crystal & space group & case & experiment & method & result \\
\hline
monoclinic V2S5 (vanadium pentasulfide) & P21/m & -0.5% biaxial strain parallel to (001) & - & r2SCAN+D3(BJ) & distance from V to its farthest first-shell neighbor 2.613 Å; strain perpendicular to the (001) plane 0.561 % \\
tetragonal Nb7Au intermetallic & P4/mmm & at 4 GPa & - & optPBE-vdW & density of states N(E) averaged over approximately EF ± 0.2 eV 0.909 states/eV per atom \\
rhombohedral Rb3YI6 (rubidium yttrium iodide) & R-3 & - & - & rMS-RPBEl & formation energy per atom -1.57 eV per atom \\
monoclinic CsGaSe2 (cesium gallium selenide) & C2/c & - & - & MACE-MPA-0 (machine-learned potential) & volume per atom 36.7 Å3/atom \\
hexagonal K2HfH6 (potassium hafnium hydride) & P-62m & +0.5% biaxial strain parallel to (0001) & - & GGA-PBEsol & volume per atom 12.4 Å3/atom \\
orthorhombic Sr2SnO4 (strontium orthostannate) & Cmce & - & optical gap = 4.6 eV (roughly, at an unstated temperature, by optical absorption) & r2SCAN+SOC & theoretical VBM–CBM gap 3.73 eV \\
Ge4SSe3 & R-3m & - & - & r2SCAN meta-GGA & compression modulus 64 GPa \\
ScTiAg2 & Pmma & - & - & PBEsol+SOC & net spin moment 0.23 μB per atom \\
rhombohedral Hf2GaAl3 intermetallic & R-3m & - & - & r2SCAN meta-GGA & formation energy per atom -0.51 eV per atom \\
In2PBi & P3m1 & - & - & r2SCAN+SOC & volume per atom 31.8 Å3/atom \\
rhombohedral Mg2SbN & R-3m & - & - & r2SCAN+SOC & formation energy per atom -0.66 eV per atom \\
rhombohedral Cd3Zn4Se7 (cadmium zinc selenide) & R3m & -2% biaxial strain parallel to (0001) & - & GGA-PBEsol & strain energy Es 6.457 meV/atom; avg. in-plane stress (+ = tension) -2.129 GPa \\